Calculated properties

formula & space group & system & functional & remark & result & experiment \\
\hline
Pb1 S1 Se1 Sn1 & Pm & (001) biaxial strain, ε = -1% & GW (G₀W₀@PBE) & - & calculated band gap 0.7 eV & - \\
Hf1 Ta1 W1 & Imma & - & DFT (PBE) & - & density of states within about 0.2 eV of the Fermi level 1.093 states/eV per atom & - \\
F6 In1 K1 Ni1 & Imma & - & PBE+U & - & energy of formation -2.7 eV/atom & - \\
zinc germanium nitride & P3m1 & (10$\bar{1}$0) biaxial strain, ε = +2.4% & HSE06 hybrid DFT & doubtful: the gap is so narrow that the bands may be crossed or inverted & calculated band gap 0.1 eV & unstrained ZnGeN2 (Pna21): band gap 3.2 eV \\
La3FeAl2O9 & P4/mmm & at 12 GPa & DFT (PBEsol) & - & density of states within about 0.4 eV of the Fermi level 0.173 states/eV per atom; spin polarisation near the Fermi level -60.77 % & - \\
Cd1 Pb4 S4 Se1 & Cm & - & DFT (PBEsol) & - & calculated smallest direct gap 0.749 eV & - \\
O8 Ti1 V3 & Immm & - & DFT (PBE) & - & density of states within about 0.4 eV of the Fermi level 0.475 states/eV per atom; spin polarisation near the Fermi level 87.76 %; largest spin moment on one atom 1.094 μB; energy relative to the Cmmm order 0.353 meV/atom & - \\
LaP3O9 & C2221 & - & DFT-LDA & - & calculated smallest direct gap 4.996 eV & - \\
GdAlO3 & R-3c & +2% uniaxial strain along [1-100] & rigid-ion Morse (force field) & doubtful: the cells may differ in a second way, such as a distortion that only some of them made, so their differences needn't come from the stated change & volume 11 Å³/atom & unstrained GdAlO3 (Pnma): volume 10.38 Å³/atom (295 K, diffraction) \\
O2 Sn1 Zn1 & - & 2D sheet & DFT (PBE) & doubtful & ionization energy 6.4 eV & - \\
Ruddlesden–Popper Sr$_2$FeO$_3$F & - & ferromagnetic & r2SCAN meta-GGA & - & net moment 0.7 μB/atom & - \\
alpha-bismuth & - & - & MS2 & doubtful & density of states within about 0.4 eV of the Fermi level 0.167 states/eV per atom & - \\
Re1 S2 Te2 W1 & P3m1 & - & r2SCAN+rVV10 & - & density of states within about 0.2 eV of the Fermi level 0.509 states/eV per atom & - \\
Bi1 Hg1 Mg1 & F$\bar{4}$3m & - & DFT (PBEsol) & - & calculated band gap 0.0 eV & - \\
Al1 Co3 S2 Sn1 & R$\bar{3}$m & - & HSE06 hybrid DFT & doubtful: the step to a band edge, which was taken from another method's bands, may not hold here & calculated smallest direct gap 1.047 eV & - \\
A15 Nb3Ga & Pm-3n & +3% uniaxial strain along [001] & DFT (PBE) & - & volume 18 Å³/atom & unstrained Nb3Ga (Pm-3n): volume 17.21 Å³/atom (diffraction) \\
Pt2 Rh1 & P$\bar{3}$m1 & +2.25% equibiaxial strain in (0001), other strain components zero & CHGNet 0.3.0 (machine-learned potential) & - & energy relative to the unstrained cell 21.22 meV/atom; mean in-plane stress, positive in tension 9.533 GPa & - \\
dicobalt silicide & P$\bar{6}$2m & 5 GPa & DFT (PBE) & - & density of states within about 0.2 eV of the Fermi level 0.859 states/eV per atom; spin polarisation near the Fermi level -44.74 %; largest spin moment on one atom 1.020 μB & - \\
ordered ZnS$_{0.5}$Se$_{0.5}$ & P3m1 & - & DFT-LDA & - & volume 20 Å³/atom & - \\
NaBr & Fm-3m & on the lattice of AgBr & revPBE+D3(BJ) & - & calculated band gap 4.8 eV & unstrained NaBr (NaCl structure, Fm-3m): band gap 7.5 eV (approximate value) \\
monoclinic lithium metaborate & - & - & CHGNet 0.3.0 (machine-learned potential) & - & volume 10 Å³/atom & volume 9.26 Å³/atom (diffraction) \\
Pb1 Se2 Zn1 & R$\bar{3}$m & in the unit cell of PbZnS$_2$ & DFT (PBEsol) & - & mean distance to the nearest neighbour 2.654 Å; mean distance from the Se site to its 3 nearest neighbours 2.571 Å & - \\
C1 Hf3 N2 & C2/m & - & AM05 & - & calculated band gap 0.0 eV & - \\
barium hydride bromide & P4/nmm & in the unit cell of BaFBr & WC & - & calculated smallest direct gap 3.086 eV & - \\